Calculated properties

With r2SCAN, we obtain for tetragonal CuGeMn<sub>4</sub> (No. 123) a ΔH<sub>f</sub> of -0.1 eV/atom.
Calculations on the (10-14) facet of rhombohedral Cd<sub>2</sub>Na<sub>6</sub>O<sub>8</sub> (No. 160) with r2SCAN+rVV10 (remark: may be polar) yield a surface energy σ of 0.9 J m-2.
With r2SCAN, we obtain for hexagonal MgMo<sub>2</sub>N<sub>4</sub> (No. 194) a crystal density of 6.75 g cm⁻³ and a cohesive energy of 5.37 eV/atom.
Calculations on monoclinic Cs<sub>5</sub>Fe<sub>3</sub>Ni<sub>2</sub>O<sub>10</sub> (No. 9) with r2SCAN+U (remark: the magnetic order is undecided) yield a magnetization M of 0.0 Bohr magnetons per atom.
Calculations on NaZnAlN2 (P2/m) with r2SCAN yield a V/N of 12 Å³/atom.
Calculations on Ti2VN3 (P2/c) with r2SCAN yield a crystal density of 5.59 g cm⁻³, a ΔE vs. competing phases of 27 meV/atom, a cohesive energy of 6.45 eV/atom and a Fermi-level density of states of 0.37 per eV per atom.
Calculations on trigonal Li<sub>3</sub>Ni<sub>2</sub>Sc (No. 143) with r2SCAN yield a crystal density of 3.22 g cm⁻³, a ΔE vs. competing phases of 87 meV/atom, a cohesive energy of 3.17 eV/atom and a Fermi-level density of states of 0.58 per eV per atom.
Calculations on monoclinic As<sub>3</sub>Au<sub>5</sub>Fe<sub>2</sub> (No. 14) with r2SCAN+rVV10 yield a crystal density of 13.46 g cm⁻³, a ΔE vs. competing phases of 77 meV/atom, a cohesive energy of 3.81 eV/atom and a Fermi-level density of states of 0.27 per eV per atom.
With r2SCAN, we obtain for monoclinic Ca<sub>3</sub>O<sub>4</sub>Sn (No. 11) a ΔH<sub>f</sub> of -2.7 eV/atom.
Calculations on monoclinic Ga<sub>8</sub>Si (No. 14) with r2SCAN yield a V/N of 19 Å³/atom.
Calculations on monoclinic As<sub>4</sub>LaNaOsRu<sub>3</sub> (No. 3) with r2SCAN yield a bulk modulus B of 77 GPa.
Calculations on MoFe3Au3ZnSn (P4mm) with r2SCAN yield a crystal density of 11.75 g cm⁻³, a ΔE vs. competing phases of 68 meV/atom and a cohesive energy of 3.87 eV/atom.
Calculations on orthorhombic Mn<sub>3</sub>ScSi (No. 62) with r2SCAN yield a maximum local magnetic moment of 3.71 μB, a μ_0M_s of 0.00 T, an absolute spin polarisation at the Fermi level of 0.00 % and an energy of the lowest non-ferromagnetic order relative to the ferromagnetic state of -174 meV per magnetic atom.
With r2SCAN, we obtain for orthorhombic CoMo<sub>2</sub>NiPt<sub>3</sub> (No. 63) (remark: the magnetic order is undecided) a magnetization M of 0.0 Bohr magnetons per atom.
With r2SCAN, we obtain for BeWN2 (Pnnm) a bulk modulus B of 279 GPa.
With r2SCAN+rVV10, we obtain for MnGeS3 (C2/c) a maximum local magnetic moment of 4.26 μB, a μ_0M_s of 0.00 T and an energy of the lowest non-ferromagnetic order relative to the ferromagnetic state of -33 meV per magnetic atom.
Calculations on monoclinic SSc<sub>2</sub>Te<sub>2</sub> (No. 12) with r2SCAN+rVV10 yield a ΔH<sub>f</sub> of -1.7 eV/atom.
Calculations on tetragonal C<sub>5</sub>HfNb<sub>4</sub> (No. 87) with r2SCAN yield a ΔH<sub>f</sub> of -0.7 eV/atom.
With r2SCAN, we obtain for monoclinic CuFeO<sub>5</sub>V (No. 15) a shear modulus of elasticity of 51 GPa and a Young's modulus E of 133 GPa.
Calculations on monoclinic Mg<sub>5</sub>S<sub>2</sub>Se<sub>3</sub> (No. 5) with r2SCAN+rVV10 yield a magnetization M of 0.0 Bohr magnetons per atom.
With r2SCAN+U, we obtain for tetragonal DyO<sub>4</sub>V<sub>2</sub> (No. 109) a max. AM spin splitting of 0.26 eV, a mean altermagnetic spin-splitting energy ⟨ΔE⟩ of 0.057 eV and a stabilization energy of the best altermagnetic state over the best non-altermagnetic state of 6.2 meV per magnetic atom.
With r2SCAN+rVV10, we obtain for orthorhombic NdScTe<sub>3</sub> (No. 63) (treated as non-magnetic) a ΔH<sub>f</sub> of -1.6 eV/atom.
With r2SCAN+U, we obtain for monoclinic CrO<sub>5</sub>Si<sub>2</sub> (No. 12) a ΔH<sub>f</sub> of -2.8 eV/atom.
Calculations on orthorhombic NiO<sub>4</sub>Se<sub>2</sub>Ta<sub>2</sub> (No. 25) with r2SCAN+rVV10 yield a ΔH<sub>f</sub> of -2.1 eV/atom.
With r2SCAN+U+rVV10, we obtain for orthorhombic FeHMnO<sub>3</sub> (No. 58) a ΔH<sub>f</sub> of -1.6 eV/atom.
Calculations on triclinic Cu<sub>3</sub>O<sub>14</sub>P<sub>4</sub>Pd (No. 2) with HSE06 yield a calculated electronic band gap of 3.5 eV.
With r2SCAN, we obtain for monoclinic O<sub>4</sub>Zn<sub>5</sub> (No. 7) a crystal density of 5.91 g cm⁻³, a ΔE vs. competing phases of 28 meV/atom, a cohesive energy of 3.51 eV/atom and a Fermi-level density of states of 0.04 per eV per atom.
With r2SCAN+rVV10, we obtain for the (110) facet of cubic Ag<sub>3</sub>CuSeTe (No. 199) (remark: perhaps lowered by a distortion) a surface energy σ of 0.5 J m-2.
Calculations on orthorhombic InLaSe<sub>3</sub> (No. 63) with r2SCAN+rVV10 yield a V/N of 26 Å³/atom.
Calculations on the (11-21) facet of hexagonal AsGaPoZn (No. 186) with r2SCAN yield a surface energy σ of 0.4 J m-2.
Calculations on triclinic Al<sub>4</sub>Mg<sub>2</sub>N<sub>8</sub>TiZr (No. 1) with HSE06 yield a calculated electronic band gap of 4.5 eV.
Experiment gives Na2O (Fm-3m) a bulk modulus of 55.6 GPa (synchrotron powder X-ray diffraction in a diamond anvil cell). With r2SCAN, we obtain for cubic sodium oxide (No. 225) a bulk modulus B of 53 GPa.